{"formula": "Zn₆HgS₅Se₂", "sg": "R3m", "case": "neutral antisite Se on the S sublattice (site 2 of 5), 42 atoms/cell", "xc": "sX-LDA", "calculated widest gap near the Fermi level [eV]": 0.958, "calculated gap between filled and empty levels [eV]": 0.958}
{"formula": "P", "case": "As substituting for P in a sheet, 1 in 48", "xc": "HISS", "calculated widest gap near the Fermi level [eV]": 1.899, "calculated gap between filled and empty levels [eV]": 1.899}
{"formula": "LiO", "sg": "P4₂/mnm", "case": "Na dopant on a Li site, 1-in-16 replacement", "xc": "DD-PBE0", "calculated widest gap near the Fermi level [eV]": 7.963, "calculated gap between filled and empty levels [eV]": 7.963, "measured": "undoped LiO (P63/mmc): optical gap = 3.0 eV (powder, 295 K, UV/Vis diffuse reflectance)"}
{"formula": "CuFeBr2I2", "sg": "C2", "case": "neutral I vacancy, 30-atom cell", "xc": "r2SCANh", "remark": "not the ground state", "calculated widest gap near the Fermi level [eV]": 0.802, "calculated gap between filled and empty levels [eV]": 0.802, "net spin moment of the cell [μB]": 24, "largest spin moment on one atom [μB]": 3.839}
{"formula": "Ga₂Os", "sg": "Fddd", "xc": "DD-RSH-CAM", "calculated widest gap near the Fermi level [eV]": 0.908, "calculated gap between filled and empty levels [eV]": 0.908}
{"formula": "PtS", "sg": "P42/m", "case": "Mg substituting for Pt (site 3 of 3), 1 in 16", "xc": "r²SCAN", "calculated widest gap near the Fermi level [eV]": 0.586, "calculated gap between filled and empty levels [eV]": 0.586, "measured": "undoped PtS (P42/mmc): optical gap = 0.8 eV (298 K)"}
{"formula": "Rb2CaMgSb2", "sg": "P-4m2", "case": "neutral Mg-on-Ca antisite, 24-atom cell", "xc": "r2SCAN+D3(BJ)-ATM", "calculated widest gap near the Fermi level [eV]": 1.655, "calculated gap between filled and empty levels [eV]": 1.655}
{"formula": "Li₂O", "sg": "Pnma", "xc": "HSE06", "calculated widest gap near the Fermi level [eV]": 7.407, "calculated gap between filled and empty levels [eV]": 7.407, "measured": "Li2O (Fm-3m): band gap = 8.0 eV"}